[r²SCAN] TlCdF3 [Pm-3m]: average volume per atom = 17 Å^3/atom
[r2SCAN+rVV10] Sb2TeS2 [R-3m]: average volume per atom = 27 Å^3/atom
[r²SCAN] Sn3Cu2Pr2 [Cmcm]: average volume per atom = 24 Å^3/atom
[r2SCAN+rVV10] HgCs2AsI6 [Fm-3m]: average volume per atom = 41 Å^3/atom
[HSE06+D3] zinc selenide [P6222]: average volume per atom = 20 Å^3/atom; vs measured: ZnSe (F-43m): volume 22.55 Å³/atom (diffraction)
[r²SCAN] antifluorite magnesium stannide [Fm-3m]: average volume per atom = 26 Å^3/atom; vs measured: volume 25.80 Å³/atom (diffraction)
[r²SCAN] Mg2GeSiN4 [Pc]: average volume per atom = 11 Å^3/atom
[vdW-DF3-opt2] tin sesquioxide [R-3]: average volume per atom = 17 Å^3/atom
[r²SCAN] Sc3SiTe2 [R-3m]: average volume per atom = 24 Å^3/atom
[r2SCAN+U] Ni4MgO8 [R-3m]: average volume per atom = 10 Å^3/atom
[r2SCAN+rVV10] AgNa2P [Cmcm]: average volume per atom = 21 Å^3/atom
[r²SCAN] Hf8C2N3 [C2/m]: average volume per atom = 15 Å^3/atom
[r²SCAN] TbTiSi [P4/nmm]: average volume per atom = 21 Å^3/atom; vs measured: volume 20.44 Å³/atom (diffraction)
[r²SCAN] Fe6TaHf5 [Cmmm]: average volume per atom = 15 Å^3/atom
[r2SCANh] Li5ReN4 [Pmmn]: average volume per atom = 11 Å^3/atom
[OFR2] Mo2TaTi2 [R-3m]: average volume per atom = 16 Å^3/atom
[r2SCAN+rVV10] Sb8Te3 [R-3m]: average volume per atom = 32 Å^3/atom
[r2SCAN+rVV10] InRb2Ge4As7 [Cm]: average volume per atom = 28 Å^3/atom
[HSE] Ti2Gd2O5Te2 [I4/mmm]: average volume per atom = 19 Å^3/atom
[HSE] TaMgLaSrO6 [Pc]: average volume per atom = 13 Å^3/atom
[HSE06+D3] magnesium thioaluminate [R-3m]: average volume per atom = 20 Å^3/atom; vs measured: MgAl2S4 (Pnma): volume 19.10 Å³/atom (diffraction)
[r²SCAN] AlGa2AsSe3 [Cm]: average volume per atom = 25 Å^3/atom
[HSE] Al2CaAs2O7 [R32]: average volume per atom = 15 Å^3/atom
[r2SCAN+rVV10] GaSr2SbO6 [I4/m]: average volume per atom = 12 Å^3/atom
[r2SCAN+U] Na2CuFeO4 [P2/m]: average volume per atom = 11 Å^3/atom
[r²SCAN] Mg3Ge9B36C [R3m]: average volume per atom = 10 Å^3/atom
[HSE] HfTeO5 [C2/c]: average volume per atom = 12 Å^3/atom
[r²SCAN] Pb3CuHf5 [P63/mcm]: average volume per atom = 21 Å^3/atom
[r2SCAN+U] Bi5CoFe4O15 [P1]: average volume per atom = 14 Å^3/atom
[r2SCAN+rVV10] CuPt-ordered Ga0.5Al0.5As [R3m]: average volume per atom = 23 Å^3/atom
[r²SCAN] double perovskite IrYSr2O6 [P21/c]: average volume per atom = 14 Å^3/atom
[r²SCAN] Ag3ZnIn [P-1]: average volume per atom = 18 Å^3/atom